Within PBEsol, ordered Sc₀.₅Al₀.₅N (space group Pmmn) is found to have an arithmetic mean of the Voigt and Reuss shear moduli of 163.9 GPa, an E_VRH of 397.8 GPa, an isotropic Poisson ratio (VRH) of 0.213, a polycrystalline longitudinal sound velocity of 10.31 km/s, a shear sound speed (polycrystalline) of 6.228 km/s and a Debye temperature from elastic wave velocities of 957.4 K. Measurements on Si (Fd-3m) find a volume of 20.02 Å³/atom (298 K, diffraction). Si (elemental silicon) (space group Pm3̄m) was studied in PBEsol, where its volume per atom equals 15.9 Å³/atom. an AuSn₂(100) slab (space group Pbca) (thickness t = 6.9 Å) was studied in SevenNet-l3i5 (machine-learned potential), where its surface energy per unit area equals 0.32 J m-2. an ordered Ga₀.₂Al₀.₈Sb(100) slab (space group Imm2) (thickness t = 4.4 Å) was studied in HSE06, where its conduction band minimum below the vacuum level equals 3.52 eV. Within r²SCAN, Janus PtSSe (space group P3m1) (remark: doubtful: it includes the strain energy of another functional's geometry) is found to have a formation energy of -0.41 eV/atom. An O-on-Br substitution in Na₂BrF (space group P4/mmm) (substituted fraction x = 1/8) was studied in PBE, where its calculated largest gap near EF equals 4.034 eV and its calculated HOMO-LUMO gap equals 0.000 eV. Within PBE0@PBE, a beta-trigermanium tetranitride(0001) slab (thickness t = 4.7 Å) is found to have a calculated VBM–CBM gap of 1.97 eV. A 2D form of ordered GeS₀.₅Se₀.₅ was studied in r²SCAN, where its conduction band minimum below the vacuum level equals 3.24 eV. HfZrP₂Cl₂ (space group Pm) was studied in PET-OMat-S+D3(BJ) (machine-learned potential), where its volume per atom equals 22.6 Å³/atom. Within PBE+D3(BJ), an ordered Ge₀.₅Si₀.₅O₂(001) slab (space group C2) (thickness t = 6.3 Å) is found to have an ionization potential (IP) of 8.07 eV. A 2D form of ordered In₀.₅Ga₀.₅S (space group P6₃mc) (1 layer thick) was studied in PBE+D3(BJ), where its formation energy equals -0.59 eV/atom. BaCaTiNbO₆ (space group Pmmm) was studied in PBEsol, where its formation energy equals -3.07 eV/atom. Within PET-OMat-S (machine-learned potential), InGaAl₂P₃As (space group Cm) is found to have a volume per atom of 22.8 Å³/atom. Within HSE06@PBE, a (100) slab of GaAl₂As₃ (thickness ≈ 10 Å, indexed as {110} in the underlying cubic cell, Sb substituted for the outermost As) is found to have a conduction band minimum below the vacuum level of 4.06 eV. A Cd-on-Ga substitution in InGaPAs (space group R3m) (substituted fraction x = 1/7) was studied in PET-OMAD-S (machine-learned potential), where its substitution energy equals 0.55 eV. Within LDA, an orthorhombic nickel monogermanide(010) slab (space group Pnma) (thickness t = 7.0 Å) is found to have a surface energy per unit area of 1.90 J m-2. Na₂CdSnTe₄ (space group I4̄2m) was studied in PET-OMAD-S (machine-learned potential), where its minimum optical phonon frequency ω_min at the Γ point (imaginary modes negative) equals 36.03 cm⁻¹. The (100) facet of ZrSiO₄ (zirconium(IV) silicate) (space group I4̄m2) (thickness t = 3.8 Å) was studied in PBE, where its mean distance to the closest neighbouring atom equals 1.775 angstrom, its distance between the top and bottom atomic planes of the slab equals 2.610 angstrom and its shortest interatomic distance equals 1.681 angstrom. A 2D form of CuSnO₂ (space group P4mm) (3 ML) was studied in rev-vdW-DF2, where its mean distance to the closest neighbouring atom equals 2.021 angstrom, its vertical distance between the top and bottom atoms equals 10.56 angstrom and its average spacing between adjacent layers equals 4.498 angstrom. WSi3C4 (space group P3m1) was studied in SCAN (remark: doubtful: it includes the strain energy of another functional's geometry), where its formation energy equals -0.04 eV/atom. a NaBiSe₂(001) slab (space group Fd3̄m) (thickness t = 9.1 Å) was studied in LDA, where its conduction band minimum below the vacuum level equals 3.83 eV. A neutral Se vacancy (next to 2 Bi and 1 Sb) in a sheet of BiSbSe2Te (20-atom cell) was studied in PBE, where its conduction band minimum below the vacuum level equals 4.58 eV. A (110) film of Au (about 9 Å thick, with Ni for the outermost Au) was studied in LDA, where its calculated VBM–CBM gap equals 0.00 eV. Within PBE0@PBE, Mg₂SiGeO₆ (space group Cm) is found to have a calculated VBM–CBM gap of 6.02 eV.